Within PBE, WCr<sub>3</sub>O<sub>8</sub> (No. 6) (under biaxial strain of -1.5% in the (001) plane) is found to have an electronic DOS in a window of about ±0.4 eV centered on the Fermi energy of 0.328 states/eV per atom, an electron spin polarization in an energy window around E<sub>F</sub> of 78.85 %, a largest on-site spin moment of 2.113 Bohr magnetons, an E<sub>strain</sub> of 3.305 meV atom⁻¹ and a direction-averaged in-plane stress σ<sub>ip</sub> (positive for tension) of -3.258 GPa.

Ni<sub>2</sub>PtCuAl<sub>2</sub> (No. 115) was studied in LDA, where its electronic DOS in a window of about ±0.2 eV centered on the Fermi energy equals 0.601 states/eV per atom.

TaVO<sub>5</sub> (No. 11) was studied in PBE+D3(BJ), where its mean atomic volume equals 12 A^3/atom. Experiment gives TaVO5 (Pnma) a volume of 16.19 Å³/atom (diffraction).

A 2D sheet of Ge<sub>2</sub>S<sub>2</sub>TeSe (under an in-plane biaxial strain of -0.8%) was studied in r²SCAN (remark: doubtful), where its work function equals 4.8 eV.

Within rSCAN, Cd<sub>2</sub>ZrHfO<sub>6</sub> (No. 123) (remark: doubtful) is found to have an electronic DOS in a window of about ±0.2 eV centered on the Fermi energy of 0.031 states/eV per atom.

Within PBEsol, ScGaO<sub>3</sub> (No. 12) (uniaxially strained by -2% along [100]) is found to have a unit-cell edge length a of 12.54 angstrom, a cell length b of 3.181 angstrom, a lattice parameter c of 5.978 angstrom, a mass density of 4.636 g/cm^3, an average distance from each atom to its closest neighbor of 1.888 angstrom and a smallest first-neighbour distance of oxygen of 1.836 angstrom.

Within PET-OMat-S (machine-learned potential), W<sub>2</sub>MoSi<sub>6</sub> (No. 21) (under biaxial strain of -2.4% in the (100) plane) is found to have an E<sub>strain</sub> of 23.27 meV atom⁻¹ and a direction-averaged in-plane stress σ<sub>ip</sub> (positive for tension) of -12.10 GPa.

Within PBE, a 2D sheet of MnTiCl<sub>6</sub> (under an in-plane biaxial strain of +2.4%) is found to have a largest on-site spin moment of 4.386 Bohr magnetons.

PtFeNi<sub>6</sub> (No. 225) was studied in LDA (VWN), where its electronic DOS in a window of about ±0.2 eV centered on the Fermi energy equals 1.170 states/eV per atom, its electron spin polarization in an energy window around E<sub>F</sub> equals -66.43 % and its largest on-site spin moment equals 2.932 Bohr magnetons.

Within PBEsol, LaVMo<sub>2</sub> (No. 10) is found to have an aggregate shear-wave velocity V<sub>S</sub> of 1.769 km s⁻¹ and a Θ<sub>D</sub> (elastic) of 222.1 K.

beta-NaFeO2-type MgSiN<sub>2</sub> (uniaxially strained by -1% along [100]) was studied in HSE06@PBE, where its computed lowest direct band-gap energy E<sub>dir</sub> equals 5.829 eV. Experimentally, MgSiN2 (Pna21) has a smallest direct gap of 6.35 eV (film, optical transmittance).

ordered GaAs<sub>0.5</sub>Sb<sub>0.5</sub> (No. 46) was studied in revPBE+D3(BJ), where its computed band gap E<sub>g</sub> equals 0.0 eV. In the lab, GaAs0.5Sb0.5 (alloy, F-43m) shows a band gap of 0.81 eV.

Within PBEsol, ordered Ta<sub>0.5</sub>Nb<sub>0.5</sub>P (No. 1) is found to have an energy relative to the ordered C2 structure of -0.276 meV atom⁻¹.

Within PBE, ScB3N4 (Cm) (remark: doubtful: it includes the strain energy of another functional's geometry) is found to have a formation energy per atom of -1.0 eV/atom.

TiSF<sub>2</sub> (No. 123) was studied in PBEsol, where its elastic modulus C<sub>44</sub> equals 34.74 GPa, its ν<sub>H</sub> equals 0.277, its longitudinal wave velocity of the polycrystalline aggregate equals 7.841 km s⁻¹, its aggregate shear-wave velocity V<sub>S</sub> equals 4.353 km s⁻¹ and its Θ<sub>D</sub> (elastic) equals 557.8 K.

Within LDA, Hf<sub>4</sub>SO<sub>7</sub> (No. 1) (uniaxially strained by +1% along [010]) is found to have a unit-cell edge length a of 5.094 angstrom, a cell length b of 5.199 angstrom, a lattice parameter c of 5.301 angstrom, a mass density of 10.30 g/cm^3, an average distance from each atom to its closest neighbor of 2.089 angstrom and a smallest first-neighbour distance of hafnium of 1.994 angstrom.

Within PET-OMAD-S (machine-learned potential), a sheet of HfS2 (remark: without LO-TO splitting) is found to have an ω<sub>max</sub>(Γ) of 316 cm⁻¹.

A 2D sheet of ordered W<sub>0.5</sub>Mo<sub>0.5</sub>Te<sub>2</sub> was studied in HSE06@PBE, where its computed band gap E<sub>g</sub> equals 1.7 eV.

SnZn<sub>6</sub>O<sub>7</sub> (No. 44) was studied in PBE, where its mean atomic volume equals 13 A^3/atom.

Fe3Au3O8 (R32) was studied in AM05, where its electronic DOS in a window of about ±0.4 eV centered on the Fermi energy equals 0.623 states/eV per atom, its electron spin polarization in an energy window around E<sub>F</sub> equals -50.02 % and its largest on-site spin moment equals 2.397 Bohr magnetons.

Within GW (G0W0@PBE), layered hexagonal AlN is found to have a computed lowest direct band-gap energy E<sub>dir</sub> of 4.749 eV. In experiments on AlN (F-43m), the smallest direct gap is 5.93 eV (film, spectroscopic ellipsometry).

ScAlO<sub>3</sub> (No. 127) was studied in PBEsol (remark: doubtful: it includes the strain energy of another functional's geometry), where its E − E(R-3c) equals 136.7 meV atom⁻¹.

Al<sub>3</sub>PAsSb (No. 44) (at the lattice parameters of Ga<sub>3</sub>PAsSb) was studied in r²SCAN, where its Θ<sub>D</sub> (elastic) equals 393.8 K.

Within MACE-MPA-0 (machine-learned potential), CuCo<sub>3</sub> (No. 187) (+3.38% [1-100]/[0001] shear strain) is found to have an E<sub>strain</sub> of 2.386 meV atom⁻¹ and a shearing stress (τ) of 1.988 GPa.